MACE-MPA-0 (machine-learned potential) predicts that Se (C2/m) (remark: doubtful: it relaxed to a cell whose proportions differ from the given one's by over 8%) has a volume of 23.5 Å³/atom. As measured, Se (P21/c) has a volume of 30.28 Å³/atom (diffraction).

DFT-PBE gives Bi₂TiAlO₆ (Amm2) a net moment of 0.05 μB/atom.